Simulation summary

When InTaSe$_4$ (P$\bar{6}$m2) (at a pressure of 1 GPa) is calculated with optB88-vdW, the volume per atom is 24 Å³/atom.
When Hf$_2$Ti$_5$N$_7$ (C2/m) (C2/m chemical order, 52% hetero-pairs) is calculated with PBE, the volume per atom is 10 Å³/atom.
When Janus SnSSe is calculated with PBE+D3(BJ), the volume per atom is 24 Å³/atom.
When Ba$_2$CoP$_3$ (P2$_1$/c) is calculated with PBE, the volume per atom is 24 Å³/atom.
We ran revPBE+D3(BJ) on wurtzite BeO (P63mc) (+0.8% biaxial strain in the (10-10) plane) and found that its volume per atom is 7 Å³/atom. When unstrained BeO (P63mc) is measured, the volume is 6.90 Å³/atom (diffraction).
When Sn$_4$ZrGe$_3$ (P3m1) is calculated with LDA, the volume per atom is 30 Å³/atom.
We ran PBEsol on CaMnBi$_2$ (I$\bar{4}$m2) (+1.5% [100] uniaxial strain) and found that its volume per atom is 26 Å³/atom. When unstrained CaMnBi2 (P4/nmm) is measured, the volume is 28.05 Å³/atom (diffraction).
When W5Mo2 (Fmmm) (+1.2% uniaxial strain along [010]) is calculated with EAM (force field), the volume per atom is 16 Å³/atom.